Computed values

## Zn2InAlO5 in P63/mmc, +1% biaxial strain in the (0001) plane
DFT-r2SCAN results
lowest optical phonon at the zone centre (negative if imaginary): 32.30 cm⁻¹
mean electronic relative permittivity: 3.813
long-wavelength refractive index (mean over directions): 1.953
birefringence (extraordinary less ordinary index): -0.037

## FeRuCTe in Pmn21, orthorhombic
revPBE results
magnetic moment: 0.00 μB/atom

## CdVBiO6 in P-1
PET-MAD-S 1.6 (machine-learned potential) results
shear modulus (Hill average): 39.43 GPa
Young's modulus (Hill average): 102.8 GPa
Poisson's ratio (Hill average): 0.303
longitudinal speed of sound in a polycrystal: 4.629 km/s
transverse speed of sound in a polycrystal: 2.459 km/s
elastic Debye temperature: 345.7 K

## VTi in R-3m, rhombohedral
DFT-PBE results
volume: 15.5 Å³/atom

## PdPtS4, 2D sheet
DFT-PBEsol results
calculated band gap: 1.15 eV

## YAuH4 in Cmmm, orthorhombic
DFT-PBE results
remark: doubtful: it includes the strain energy of another functional's geometry
formation energy: -0.15 eV/atom

## CoMnS in F-43m, cubic
DFT-PBEsol results
density of states within about 0.2 eV of the Fermi level: 0.626 states/eV per atom
mean Fermi velocity: 2.461 10⁵ m/s
spin polarisation near the Fermi level: 99.45 %
shear modulus (Hill average): 19.08 GPa
Young's modulus (Hill average): 55.08 GPa
elastic constant C11: 192.1 GPa

## 27R-carborundum
GFN1-xTB (tight binding) results
hole mass (harmonic mean over directions): 1.049 m_e
lab value: SiC (alpha, wurtzite, P63mc): hole mass 1 m_e (300 K)

## NbW2TiC4 in Pmm2, orthorhombic, pressure: 5 GPa
DFT-PBE results
calculated band gap: 0.00 eV

## low cristobalite (silicon(IV) oxide)
DFT-PBEsol results
volume: 14.7 Å³/atom
lab value: volume 14.36 Å³/atom (301 K, diffraction)

## WSSe, 2D sheet, uniaxially strained in-plane by +3%, normal to a shortest lattice vector
revPBE results
electron effective mass: 0.33 m_e

## Mo2SeTe3, sheet, +1% uniaxial strain in its plane, at right angles to a shortest lattice vector, other dimensions held
PET-OMAD-S (machine-learned potential) results
energy relative to the unstrained cell: 0.985 meV/atom
uniaxial stress, positive in tension: 0.923 N/m

## TiBr2 (titanium(II) bromide), 2D sheet, uniaxial strain of +2.4% parallel to the shortest primitive vector
DFT-r2SCAN results
energy relative to the unstrained cell: 3.812 meV/atom
uniaxial stress, positive in tension: 1.508 N/m

## PtCrS4 in P2/m, monoclinic, +3% biaxial strain in (100), no Poisson relaxation
DFT-HSE06 results
largest spin moment on one atom: 2.857 μB

## MgHfO3 (magnesium hafnate) in P4mm, tetragonal
DFT (LDA) results
remark: without LO-TO splitting
highest zone-center phonon: 675 cm-1

## ZrOS (zirconium oxide sulfide) in P-4m2, tetragonal
MACE-MPA-0 (machine-learned potential) results
remark: without LO-TO splitting
highest zone-center phonon: 439 cm-1

## HfSiC2 in Pmm2, orthorhombic
DFT-PBEsol results
density of states within about 0.2 eV of the Fermi level: 0.374 states/eV per atom

## ordered Sn0.5GeSi1.5N4 in C2/m, monoclinic
PET-OMat-S (machine-learned potential) results
lowest optical phonon at the zone centre (negative if imaginary): 120.4 cm⁻¹

## HfZrP2Br2, sheet
DFT-PBE results
work function: 5.07 eV

## Al in Fm-3m, +2% biaxial strain in the (001) plane
PBEsol+D3(BJ) results
volume: 16.0 Å³/atom
lab value: unstrained Al (Fm-3m): volume 16.41 Å³/atom (diffraction)

## Sn2SrPbO6 in I-42m, tetragonal
MACE-MPA-0 (machine-learned potential) results
lowest optical phonon at the zone centre (negative if imaginary): -96.91 cm⁻¹

## InBN2 in R3m, rhombohedral
PW91 results
calculated band gap: 0.91 eV

## ordered Ga0.5In0.5P0.5Sb0.5 in R3m, rhombohedral
DFT-PBEsol results
lowest optical phonon at the zone centre (negative if imaginary): 46.67 cm⁻¹

## RuTiO3 in R-3, rhombohedral
DFT-PBE results
energy relative to the R3c structure: 126.9 meV/atom

## AlTiB4 in Pmmm, orthorhombic
DFT-PBE results
formation energy: -0.51 eV/atom

## Ni4Sc3Ge2Si2 in Immm, orthorhombic
DFT-PBE results
lattice constant a: 3.849 Å
lattice constant b: 6.529 Å
lattice constant c: 12.85 Å

## Sn2AuCu5 in Amm2, orthorhombic
DFT-r2SCAN results
remark: doubtful: it includes the strain energy of another functional's geometry
formation energy: 0.02 eV/atom

## ordered InP0.5As0.5 in P3m1, trigonal
DFT-PBEsol results
remark: doubtful: the gap is so narrow that the bands may be crossed or inverted
calculated smallest direct gap: 0.097 eV

## zincblende gallium mononitride
DFT-PBEsol results
remark: without LO-TO splitting
highest zone-center phonon: 537 cm-1
lab value: highest zone-centre phonon 552 cm⁻¹

## Pt2Fe5Ru in Cmmm, orthorhombic, shear strain of +2.25% between the [100] and [010] directions
revPBE results
magnetic moment: 1.80 μB/atom

## Sb2Te3 (diantimony tritelluride) in R-3m, rhombohedral, (0001) biaxial strain, ε = +2%
SevenNet-0+D3(BJ) (machine-learned potential) results
volume: 31.7 Å³/atom
lab value: unstrained Sb2Te3 (R-3m): volume 31.24 Å³/atom (diffraction)

## cubic tripotassium antimonide, pressure: 4 GPa
PBE+D3 results
electron effective mass: 0.18 m_e